Compound	Space group	Case	measured	Functional	Remark	Computed maximum bandgap in the neighbourhood of the Fermi energy [eV]	Computed occupied-unoccupied gap [eV]
byströmite (MgSb$_2$O$_6$)	-	F on the O site (site 1 of 2), 1/24 substitution	undoped MgSb2O6 (P42/mnm): optical gap = 4.3 eV (powder, optical)	AM05	-	1.074	0.000
InTe	-	freestanding sheet	-	HSEsol	-	2.316	2.316
β-Si$_3$N$_4$	P6$_3$/m	-	Si3N4 (amorphous): band gap = 5.0 eV (stoichiometric)	hybrid DFT (HSE06)	-	5.788	5.788
ordered In$_{0.5}$Ga$_{0.5}$S	P$\bar{6}$m2	-	-	PBE0	-	2.641	2.641
ordered Mg$_{0.4}$Zn$_{0.6}$O	Imm2	neutral antisite Mg on the Zn sublattice (site 2 of 2), 30-atom supercell	Mg0.4Zn0.6O (alloy, wurtzite, P63mc): optical gap = 4.35 eV (film, 298 K, direct-gap plot, excitonic edge, barrier layer, optical transmittance)	DFT (PBEsol)	-	1.589	1.589
In2S3	R-3c	Cd substituting for In, 1 in 12	undoped In2S3 (I41/amd): band gap = 2.12 eV (powder, optical characterisation)	DFT (LDA)	doubtful	0.578	0.000
zinc-blende GaP	-	-	band gap = 2.3 eV (zincblende, 300 K)	DFT (r2SCAN)	-	1.990	1.990
Hf$_3$S$_4$Se$_2$	P3m1	-	-	HSE03	-	1.019	1.019